Calculated properties

Within PET-OMat-S (machine-learned potential), GaAlN2 (P4/nmm) is found to have a mean phonon thermal conductivity κph at a temperature of 300 K of 12.43 W/(m K), a basal-plane (⊥ c) lattice thermal conductivity at T = 300 K of 13.22 W/(m K), a c-axis component of the lattice thermal conductivity tensor at 300 K of 10.84 W/(m K) and an isotopically pure lattice thermal conductivity κ_pure at 300 K, averaged over x, y and z of 12.49 W/(m K).
Within PBEsol, ordered Hg0.75Zn0.25S (P-43m) (remark: doubtful) is found to have a mean phonon thermal conductivity κph at a temperature of 300 K of 1.289 W/(m K) and an isotopically pure lattice thermal conductivity κ_pure at 300 K, averaged over x, y and z of 1.297 W/(m K).
bismuth dioxide (C2/c) was studied in PET-OMat-S (machine-learned potential), where its mean phonon thermal conductivity κph at a temperature of 300 K equals 3.010 W/(m K) and its isotopically pure lattice thermal conductivity κ_pure at 300 K, averaged over x, y and z equals 3.011 W/(m K).
Within PET-MAD-S 1.6 (machine-learned potential), MgCd2S2Se (I-4m2) is found to have a mean phonon thermal conductivity κph at a temperature of 300 K of 7.404 W/(m K), a basal-plane (⊥ c) lattice thermal conductivity at T = 300 K of 8.063 W/(m K) and an isotopically pure lattice thermal conductivity κ_pure at 300 K, averaged over x, y and z of 7.601 W/(m K).
4H-ZnS (P63mc) was studied in r2SCAN, where its mean phonon thermal conductivity κph at a temperature of 300 K equals 30.05 W/(m K), its basal-plane (⊥ c) lattice thermal conductivity at T = 300 K equals 30.15 W/(m K), its c-axis component of the lattice thermal conductivity tensor at 300 K equals 29.85 W/(m K) and its isotopically pure lattice thermal conductivity κ_pure at 300 K, averaged over x, y and z equals 33.08 W/(m K). As measured, ZnS (F-43m) has a thermal conductivity of 27 W/(m K) (m-ZnS grade). As measured, ZnS (phase not stated) has a thermal conductivity of 27.2 W/(m K) (293 K). As measured, ZnS (wurtzite, P63mc) has a thermal conductivity of 27 W/(m K) (in the basal plane).
InGa2PSb2 (P3m1) was studied in PET-MAD-S 1.6 (machine-learned potential) (remark: metallic, and in good metals electrons carry most of the heat; the lattice part leaves out scattering by electrons, so may be too high), where its mean phonon thermal conductivity κph at a temperature of 300 K equals 8.103 W/(m K), its basal-plane (⊥ c) lattice thermal conductivity at T = 300 K equals 8.690 W/(m K), its c-axis component of the lattice thermal conductivity tensor at 300 K equals 6.927 W/(m K) and its isotopically pure lattice thermal conductivity κ_pure at 300 K, averaged over x, y and z equals 8.171 W/(m K).
Mg2ZnO3 (P4/nmm) (uniaxial strain ∥ [100]: +3%) was studied in PET-OMat-S (machine-learned potential), where its mean phonon thermal conductivity κph at a temperature of 300 K equals 7.248 W/(m K), its basal-plane (⊥ c) lattice thermal conductivity at T = 300 K equals 7.835 W/(m K), its c-axis component of the lattice thermal conductivity tensor at 300 K equals 6.075 W/(m K) and its isotopically pure lattice thermal conductivity κ_pure at 300 K, averaged over x, y and z equals 7.358 W/(m K).
Within PET-MAD-S 1.6 (machine-learned potential), MgMoN2 (P63/mmc) is found to have a mean phonon thermal conductivity κph at a temperature of 300 K of 47.63 W/(m K), a basal-plane (⊥ c) lattice thermal conductivity at T = 300 K of 57.83 W/(m K), a c-axis component of the lattice thermal conductivity tensor at 300 K of 27.22 W/(m K) and an isotopically pure lattice thermal conductivity κ_pure at 300 K, averaged over x, y and z of 59.51 W/(m K).
ordered AlP0.8Sb0.2 (R3m) ((0001) in-plane biaxial strain of -0.5%) was studied in PET-OMAD-S (machine-learned potential), where its mean phonon thermal conductivity κph at a temperature of 300 K equals 24.63 W/(m K), its basal-plane (⊥ c) lattice thermal conductivity at T = 300 K equals 31.45 W/(m K) and its isotopically pure lattice thermal conductivity κ_pure at 300 K, averaged over x, y and z equals 24.78 W/(m K).
ordered Mg0.75Zn0.25O (R-3m) (uniaxial strain ∥ [1-100]: +1.6%) was studied in PET-MAD-S 1.6+D3(BJ) (machine-learned potential), where its mean phonon thermal conductivity κph at a temperature of 300 K equals 12.16 W/(m K), its basal-plane (⊥ c) lattice thermal conductivity at T = 300 K equals 14.88 W/(m K), its c-axis component of the lattice thermal conductivity tensor at 300 K equals 6.723 W/(m K) and its isotopically pure lattice thermal conductivity κ_pure at 300 K, averaged over x, y and z equals 12.70 W/(m K).
cubic cadmium telluride (uniaxial strain ∥ [110]: +4.5%) was studied in PET-OMat-S (machine-learned potential) (remark: doubtful), where its mean phonon thermal conductivity κph at a temperature of 300 K equals 4.835 W/(m K) and its isotopically pure lattice thermal conductivity κ_pure at 300 K, averaged over x, y and z equals 4.909 W/(m K). In experiments on unstrained CdTe (F-43m), the thermal conductivity is 0.06 W/(cm K) (298 K, approximate value).
Within PET-OMat-S (machine-learned potential), silicon ditelluride (I-42d) is found to have a mean phonon thermal conductivity κph at a temperature of 300 K of 1.568 W/(m K), a basal-plane (⊥ c) lattice thermal conductivity at T = 300 K of 1.543 W/(m K), a c-axis component of the lattice thermal conductivity tensor at 300 K of 1.618 W/(m K) and an isotopically pure lattice thermal conductivity κ_pure at 300 K, averaged over x, y and z of 1.605 W/(m K).
fluorite-type strontium chloride (Fm-3m) was studied in r2SCAN, where its mean phonon thermal conductivity κph at a temperature of 300 K equals 2.912 W/(m K) and its isotopically pure lattice thermal conductivity κ_pure at 300 K, averaged over x, y and z equals 2.935 W/(m K). Experiment gives SrCl2 (Fm-3m) a thermal conductivity of 2.3 W/(m K) (300 K).
Within PET-MAD-S 1.6 (machine-learned potential), titanium orthosilicate (Cmmm) (sheared by +1.5% between the [010] and [001] axes) is found to have a mean phonon thermal conductivity κph at a temperature of 300 K of 22.88 W/(m K) and an isotopically pure lattice thermal conductivity κ_pure at 300 K, averaged over x, y and z of 23.06 W/(m K).
MgZnTe2 (P-4m2) (-1.2% uniaxial strain along [001]) was studied in PET-MAD-S 1.6 (machine-learned potential), where its mean phonon thermal conductivity κph at a temperature of 300 K equals 14.35 W/(m K), its basal-plane (⊥ c) lattice thermal conductivity at T = 300 K equals 15.21 W/(m K), its c-axis component of the lattice thermal conductivity tensor at 300 K equals 12.64 W/(m K) and its isotopically pure lattice thermal conductivity κ_pure at 300 K, averaged over x, y and z equals 14.98 W/(m K).
Within r2SCAN, HgZnSSe (P3m1) ((0001) in-plane biaxial strain of +3%) (remark: doubtful: two programs disagree under PBEsol) is found to have a mean phonon thermal conductivity κph at a temperature of 300 K of 1.031 W/(m K), a basal-plane (⊥ c) lattice thermal conductivity at T = 300 K of 1.119 W/(m K) and an isotopically pure lattice thermal conductivity κ_pure at 300 K, averaged over x, y and z of 1.034 W/(m K).
NaMgBN2 (I-4m2) was studied in PBEsol (remark: doubtful), where its mean phonon thermal conductivity κph at a temperature of 300 K equals 7.537 W/(m K), its basal-plane (⊥ c) lattice thermal conductivity at T = 300 K equals 9.265 W/(m K), its c-axis component of the lattice thermal conductivity tensor at 300 K equals 4.080 W/(m K) and its isotopically pure lattice thermal conductivity κ_pure at 300 K, averaged over x, y and z equals 7.579 W/(m K).
Within PET-MAD-S 1.6 (machine-learned potential), ZrRu2Si (Fm-3m) is found to have a mean phonon thermal conductivity κph at a temperature of 300 K of 20.34 W/(m K) and an isotopically pure lattice thermal conductivity κ_pure at 300 K, averaged over x, y and z of 22.88 W/(m K).
anatase (titanium dioxide) (sheared by +3% between the [100] and [001] axes) was studied in PBEsol (remark: doubtful), where its mean phonon thermal conductivity κph at a temperature of 300 K equals 8.603 W/(m K), its c-axis component of the lattice thermal conductivity tensor at 300 K equals 5.075 W/(m K) and its isotopically pure lattice thermal conductivity κ_pure at 300 K, averaged over x, y and z equals 8.628 W/(m K). In experiments on TiO2 (I41/amd), the thermal conductivity is 4.3 W/(m K) (film, 345 nm, along c, 295 K, time-domain thermoreflectance). In experiments on TiO2 (anatase, I41/amd), the thermal conductivity is 5.7 W/(m K) (300 nm polycrystalline sputtered film, through-thickness, electrical conductivity below 3 S/m, pulsed light heating thermoreflectance).
Within r2SCAN, BeZnTe2 (P3m1) ((0001) in-plane biaxial strain of -1.5%) is found to have a mean phonon thermal conductivity κph at a temperature of 300 K of 22.69 W/(m K), a basal-plane (⊥ c) lattice thermal conductivity at T = 300 K of 24.91 W/(m K), a c-axis component of the lattice thermal conductivity tensor at 300 K of 18.27 W/(m K) and an isotopically pure lattice thermal conductivity κ_pure at 300 K, averaged over x, y and z of 25.27 W/(m K).
Ga3Al5P8 (R3m) was studied in PET-OMAD-S (machine-learned potential), where its mean phonon thermal conductivity κph at a temperature of 300 K equals 36.71 W/(m K), its basal-plane (⊥ c) lattice thermal conductivity at T = 300 K equals 42.19 W/(m K), its c-axis component of the lattice thermal conductivity tensor at 300 K equals 25.75 W/(m K) and its isotopically pure lattice thermal conductivity κ_pure at 300 K, averaged over x, y and z equals 37.37 W/(m K).
Within PET-MAD-S 1.6 (machine-learned potential), magnesium oxide (F-43m) is found to have a mean phonon thermal conductivity κph at a temperature of 300 K of 111.4 W/(m K) and an isotopically pure lattice thermal conductivity κ_pure at 300 K, averaged over x, y and z of 124.9 W/(m K). When MgO (Fm-3m) is measured, the thermal conductivity is 36 W/(m K) (filler material).
Within r2SCAN, ordered NaBr0.5Cl0.5 (P4/nmm) (SL with (m, n) = (4, 4)) is found to have a mean phonon thermal conductivity κph at a temperature of 300 K of 2.136 W/(m K), a basal-plane (⊥ c) lattice thermal conductivity at T = 300 K of 2.366 W/(m K), a c-axis component of the lattice thermal conductivity tensor at 300 K of 1.677 W/(m K) and an isotopically pure lattice thermal conductivity κ_pure at 300 K, averaged over x, y and z of 2.148 W/(m K).
Within PBEsol, LiYS2 (R-3m) (remark: doubtful) is found to have a mean phonon thermal conductivity κph at a temperature of 300 K of 3.543 W/(m K), a basal-plane (⊥ c) lattice thermal conductivity at T = 300 K of 4.498 W/(m K) and an isotopically pure lattice thermal conductivity κ_pure at 300 K, averaged over x, y and z of 3.554 W/(m K).
Mg2NF (I41/amd) ((110) in-plane biaxial strain of +1%) was studied in PET-OMat-S (machine-learned potential), where its mean phonon thermal conductivity κph at a temperature of 300 K equals 11.85 W/(m K), its basal-plane (⊥ c) lattice thermal conductivity at T = 300 K equals 13.22 W/(m K), its c-axis component of the lattice thermal conductivity tensor at 300 K equals 9.102 W/(m K) and its isotopically pure lattice thermal conductivity κ_pure at 300 K, averaged over x, y and z equals 12.05 W/(m K).
Within r2SCAN, RbNaMg2P2 (P4mm) is found to have a mean phonon thermal conductivity κph at a temperature of 300 K of 1.804 W/(m K), a basal-plane (⊥ c) lattice thermal conductivity at T = 300 K of 2.353 W/(m K), a c-axis component of the lattice thermal conductivity tensor at 300 K of 0.705 W/(m K) and an isotopically pure lattice thermal conductivity κ_pure at 300 K, averaged over x, y and z of 1.820 W/(m K).
cubic cadmium selenide (F-43m) ((110) in-plane biaxial strain of -1%) was studied in PET-MAD-S 1.6 (machine-learned potential), where its mean phonon thermal conductivity κph at a temperature of 300 K equals 9.174 W/(m K) and its isotopically pure lattice thermal conductivity κ_pure at 300 K, averaged over x, y and z equals 9.522 W/(m K). Experiment gives unstrained CdSe (P63mc) a thermal conductivity of 9 W/(m K) (300 K, approximate).
rock-salt barium telluride (Fm-3m) ((001) in-plane biaxial strain of +1.5%) was studied in PET-MAD-S 1.6+D3(BJ) (machine-learned potential), where its mean phonon thermal conductivity κph at a temperature of 300 K equals 7.309 W/(m K), its basal-plane (⊥ c) lattice thermal conductivity at T = 300 K equals 6.635 W/(m K), its c-axis component of the lattice thermal conductivity tensor at 300 K equals 8.657 W/(m K) and its isotopically pure lattice thermal conductivity κ_pure at 300 K, averaged over x, y and z equals 7.500 W/(m K).
magnesium boron nitride (P4/mmm) (uniaxial strain ∥ [110]: +1.2%) was studied in PET-OMat-S (machine-learned potential), where its mean phonon thermal conductivity κph at a temperature of 300 K equals 12.04 W/(m K), its basal-plane (⊥ c) lattice thermal conductivity at T = 300 K equals 13.69 W/(m K), its c-axis component of the lattice thermal conductivity tensor at 300 K equals 8.756 W/(m K) and its isotopically pure lattice thermal conductivity κ_pure at 300 K, averaged over x, y and z equals 12.36 W/(m K).
ordered Ga0.25Al0.75As (P-43m) ((001) in-plane biaxial strain of +1.5%) was studied in PET-OMat-S+D3(BJ) (machine-learned potential), where its mean phonon thermal conductivity κph at a temperature of 300 K equals 39.71 W/(m K), its basal-plane (⊥ c) lattice thermal conductivity at T = 300 K equals 39.80 W/(m K), its c-axis component of the lattice thermal conductivity tensor at 300 K equals 39.52 W/(m K) and its isotopically pure lattice thermal conductivity κ_pure at 300 K, averaged over x, y and z equals 40.14 W/(m K).
Within PET-OMat-S (machine-learned potential), ordered Ga0.6Al0.4P (R3m) is found to have a mean phonon thermal conductivity κph at a temperature of 300 K of 41.74 W/(m K), a basal-plane (⊥ c) lattice thermal conductivity at T = 300 K of 48.26 W/(m K) and an isotopically pure lattice thermal conductivity κ_pure at 300 K, averaged over x, y and z of 42.81 W/(m K).
Within PET-MAD-S 1.6 (machine-learned potential), MgS (F-43m) is found to have a mean phonon thermal conductivity κph at a temperature of 300 K of 48.33 W/(m K) and an isotopically pure lattice thermal conductivity κ_pure at 300 K, averaged over x, y and z of 51.45 W/(m K).